HSE06@PBE predicts that CaZnSeTe (space group No. 160) (P = 1.5 GPa) has a calculated minimum vertical band gap of 2.142 eV.

PBE+D3(BJ) predicts that Ga4TeSe3 (space group No. 156) ([1-100] axis strained uniaxially by +0.75%) has an average lateral strain of -0.184 %.

PET-OMat-S (machine-learned potential) predicts that Al4C2Sn (space group R3m) has a lowest Γ-point phonon frequency excluding acoustic modes (imaginary reported as negative) of -55.74 1/cm.

DFT-PBEsol gives titanium dioxide (space group No. 154) ([1-100] axis strained uniaxially by +0.8%) an average volume per atom of 20 Å³ per atom. Measurements on unstrained TiO2 (P42/mnm) find a volume of 10.41 Å³/atom (diffraction).

DFT-PBEsol gives rhombohedral lanthanum gallate (space group No. 167) ((0001) plane strained biaxially by +0.75%) (remark: doubtful) a direction-averaged hole mass mh (harmonic mean) of 1.284 m_0.

r²SCAN+rVV10 predicts that SiGe (space group Cm) (+2% biaxial strain in the (001) plane) has an average volume per atom of 22 Å³ per atom.

r²SCAN+rVV10 gives ZrCo6Ge6 (space group P6/mmm) (+1% biaxial strain in the (0001) plane) a calculated E_gap of 0.0 eV.

SevenNet-l3i5+D3(BJ) (machine-learned potential) predicts that the magnesium titanium sulfide MgTiS3 (space group No. 99) has an average volume per atom of 24 Å³ per atom.

DFT-PBE gives TeSO6 (space group I4/mmm) (at 7.5 GPa) an average volume per atom of 13 Å³ per atom.

WC gives LiSbS2 (space group No. 141) an average volume per atom of 20 Å³ per atom.

DFT (r2SCAN) predicts that half-Heusler yttrium platinum bismuthide has an average volume per atom of 25 Å³ per atom.

DFT-PBEsol predicts that the Rh-Cu-Al compound RhCuAl4 (space group No. 97) (+3.6% uniaxial deformation along [001], cell otherwise fixed) has an average nearest-neighbor distance ⟨dNN⟩ of 2.576 Å, a shortest Al nearest-neighbour distance of 2.576 Å and a longest center-to-vertex distance in the Al coordination polyhedron of 3.289 Å.